DFT results

Within DFT (r2SCAN), Nb3Ge2 (niobium germanide) (space group #127) is found to have a magnetization M of 0.00 μB per atom.
FeCsGeO4 (space group #150) was studied in r2SCAN+U, where its mean atomic volume equals 18.1 Å3/atom.
Within DFT (r2SCAN), Fe2CoPt intermetallic (space group #123) is found to have a largest site-resolved magnetic moment of 3.22 Bohr magnetons, a μ_0M_s of 1.91 T, an absolute spin polarisation at the Fermi level of 62 % and an energy of the lowest non-ferromagnetic order relative to the ferromagnetic state of 164.5 meV per magnetic atom.
Ru2CaSiAs (space group #107) was studied in r2SCAN+rVV10, where its magnetization M equals 0.00 μB per atom.
Within r2SCAN+rVV10, CaV2O6 (space group C2/m) is found to have a mean atomic volume of 13.5 Å3/atom.
Lu2B4O12C2 (space group #2) was studied in DFT (r2SCAN), where its ρ equals 4.44 g/cm^3, its E_hull (compound itself excluded from the hull) equals 57 meV per atom and its E_coh equals 6.71 eV atom⁻¹.
Within DFT (r2SCAN), KPd2F5 (potassium palladium fluoride) (space group #74) is found to have a mean atomic volume of 15.6 Å3/atom.
Within hybrid DFT (HSE06), LiBeCO3F (space group #9) is found to have a calculated minimum direct energy gap of 8.10 eV, a ρ of 1.92 g/cm^3 and an E_hull (compound itself excluded from the hull) of 13 meV per atom.
BiCrO3 (bismuth chromium oxide) (space group #122) was studied in PBE+U, where its largest site-resolved magnetic moment equals 2.14 Bohr magnetons, its μ_0M_s equals 0.42 T, its absolute spin polarisation at the Fermi level equals 82 % and its energy of the lowest non-ferromagnetic order relative to the ferromagnetic state equals 87 meV per magnetic atom. Experimentally, BiCrO3 (C2/c) has a saturation moment per atom of 0.01 μB (in a saturating field, approximate weak net moment of antiferromagnet, below 120 K). Experimentally, BiCrO3 (monoclinic distorted perovskite, C2/c) has an ordered moment of 2.55 μB (powder, for Cr, neutron diffraction).
MnSnO4 (manganese tin oxide) (space group #109) was studied in r2SCAN+rVV10, where its mean atomic volume equals 10.6 Å3/atom.
Rb2SbCl6 (space group #225) was studied in r2SCAN+rVV10, where its ρ equals 3.30 g/cm^3, its E_hull (compound itself excluded from the hull) equals -10 meV per atom, its E_coh equals 3.02 eV atom⁻¹ and its density of states at the Fermi energy equals 0.38 per eV per atom.
Within diffusion Monte Carlo on cohesion (with LDA's fixed nodes, against r2SCAN), chalcopyrite MgSiAs2 (space group #122) is found to have a diffusion Monte Carlo correction to the cohesive energy of -0.01 eV atom⁻¹.